Calculations on Cl replacing B in TbRh3B2 (space group P6/mmm, #191) (1 of 12 replaced) with r2SCAN yield a density of states within about 0.4 eV of the Fermi energy of 0.459 states/eV per atom, a spin polarisation near the Fermi level of -19.64 %, a net spin magnetic moment per cell of 36.62 Bohr magnetons and a maximum local spin moment of 5.871 Bohr magnetons.

Calculations on CoAl12(001) surface (space group Im-3, #204) (3.7-Å-thick slab) with HSE06 yield a workfunction of 4.0 eV.

With SevenNet-0 (machine-learned potential), we obtain for SrCa2Al (space group P4mm, #99) a lowest zone-center optical phonon frequency (negative if imaginary) of 63.23 cm-1.

Calculations on Zn replacing Cu in LaYAgCu (space group P4mm, #99) (1 of 8 replaced) with PET-OMat-S (machine-learned potential) yield an energy of substitution of -0.4 eV.

With HSE06, we obtain for barium iron niobate (space group P4/mmm, #123) (remark: not the ground state) a density of states within about 0.4 eV of the Fermi energy of 0.019 states/eV per atom and a maximum local spin moment of 4.160 Bohr magnetons.

Calculations on Hg2AlGa3Se4 (space group Cm, #8) with PBEsol yield a hole effective mass mh* harmonically averaged over directions of 0.385 m_0, a VRH shear modulus G of 9.82 GPa, a VRH Young's modulus of 25.29 GPa, a highest Γ-point phonon frequency of the simulation cell of 397.0 cm-1, a mixing energy relative to HgGa2Se2 and HgAl2Se2 in the C2/m structure of -5.441 meV per atom and a ν (Hill average) of 0.288.

Calculations on As replacing Sb (5-fold site) in a sheet of InSb2S4F (1 of 8 replaced) with PBEsol (remark: doubtful) yield a conduction band minimum below the vacuum level of 4.2 eV.

With HSEsol, we obtain for a neutral Ta-on-Si antisite in TaWSi (space group Pnma, #62) (supercell of 24 atoms) a density of states within about 0.4 eV of the Fermi energy of 0.438 states/eV per atom.

With HSE12s, we obtain for Ni6CoPt (space group P-6m2, #187) (remark: doubtful: the cell isn't fully relaxed) a V/N of 13 Å³/atom.

Calculations on a neutral Si vacancy defect (next to 1 Ge and 3 Si) in Si2GeSn (space group Ama2, #40) (supercell of 32 atoms) with r2SCAN (remark: doubtful: a label or description may not fit the structure that was computed) yield an avg. 1NN radial relaxation around the defect (+ outward, − inward) of -0.622 Å.

Calculations on wurtzite-derived magnesium germanium nitride with OFR2 yield a theoretical largest eigenvalue gap in the neighborhood of the Fermi level of 2.855 eV and a theoretical gap between the highest occupied and lowest unoccupied levels of 2.855 eV. In experiments on MgGeN2 (Pna21), the band gap is 4.28 eV (film, optical transmittance).

Calculations on the (101) surface of Zr3Ti2Ag (space group P4/mmm) (11.9 Å film) with LDA (remark: doubtful: it includes the strain energy of another functional's geometry) yield a specific surface energy of 1.9 J/m².

With PBEsol, we obtain for a neutral Ag self-interstitial in CaAu10Ag2 (space group P-1, #2) (26-atom supercell, referenced to the pure elements) a formation enthalpy of 0.7 eV.

Calculations on Fe2Cu4Al5In3 (space group C2) with PET-OMat-S (machine-learned potential) yield a VRH shear modulus G of 43.75 GPa, a VRH Young's modulus of 114.0 GPa, a highest Γ-point phonon frequency of the simulation cell of 368.0 cm-1, a mixing energy relative to FeCu2Al4 and FeCu2In4 in the I4/mmm structure of 62.14 meV per atom, a ν (Hill average) of 0.302 and a longitudinal wave speed cL in a polycrystal of 4.938 km s⁻¹.

Calculations on NbV5CoRh (space group Pmm2) with PBEsol yield a bulk modulus B0 of 226 GPa.

Calculations on Na2Fe2OSe2 (space group I4/mmm, #139) with PET-OMat-S (machine-learned potential) yield a VRH shear modulus G of 27.30 GPa, a VRH Young's modulus of 69.33 GPa, an elastic constant C11 of 103.6 GPa, an elastic constant C12 of 50.38 GPa, an elastic constant C13 of 21.93 GPa and an elastic constant C33 of 72.46 GPa.

With PET-MAD-S 1.6+D3(BJ) (machine-learned potential), we obtain for YGaSc4Al4N10 (space group C2, #5) a VRH shear modulus G of 154.8 GPa, a VRH Young's modulus of 374.9 GPa, a highest Γ-point phonon frequency of the simulation cell of 795.6 cm-1, a mixing energy relative to YSc2Al2N5 and GaSc2Al2N5 in the C2/m structure of -0.765 meV per atom, a ν (Hill average) of 0.211 and a longitudinal wave speed cL in a polycrystal of 9.375 km s⁻¹.

With HSEsol, we obtain for Sc4P3Se (space group Pm-3m) a ν (Hill average) of 0.217, a longitudinal wave speed cL in a polycrystal of 7.275 km s⁻¹, a shear sound speed (polycrystalline) of 4.371 km s⁻¹ and a Debye temperature from elastic constants of 544.6 K.

Calculations on nickel tungstate (space group P2/c, #13) with r2SCAN+rVV10 (remark: not the ground state) yield a maximum local spin moment of 1.679 Bohr magnetons. Experiment gives it an ordered moment of 2.25 μB (for Ni, by neutron diffraction, on a single crystal).

With r2SCAN, we obtain for a neutral Zr-on-vanadium antisite in Zr2VNi3 (space group R-3m, #166) (supercell of 24 atoms) an avg. 1NN radial relaxation around the defect (+ outward, − inward) of 0.080 Å and a maximum atomic displacement in the host lattice of 0.080 Å.

Calculations on the (101) surface of W4Rh5Zn (space group P4/mmm) (5.4 Å film) with AM05 yield a density of states within about 0.2 eV of the Fermi energy of 0.939 states/eV per atom.

With PBEsol, we obtain for Cs2GeCl5Br(100) surface (space group I4mm, #107) (7.3-Å-thick slab) a theoretical band gap Eg of 2.1 eV.

Calculations on the (0001) surface of NbNi3 (space group P63/mmc) (8.5 Å film) with LDA yield a workfunction of 5.1 eV.

Calculations on SnGe4SSe4 (space group R3m) with GW (G₀W₀@r2SCAN) yield a theoretical minimum direct band gap of 0.474 eV.